DFT-LDA run on TlPbI3 (thallium lead iodide) in Pm-3m, no. 221 finished: calculated band gap = 0.99 eV; vs experimental value: TlPbI3 (Cmcm): band gap 2.17 eV (single crystal, UV-vis-IR absorption spectroscopy)
revPBE run on ordered ZrGe0.5Sn0.5 in P3m1, no. 156 finished: calculated band gap = 0.00 eV
PBE0@PBE run on ordered Mg0.5Cd0.5S in P3m1, no. 156 finished: calculated band gap = 3.57 eV
PBE0 run on sodium yttrium zirconium oxide NaYZr2O6 in Amm2, no. 38 finished: calculated band gap = 5.60 eV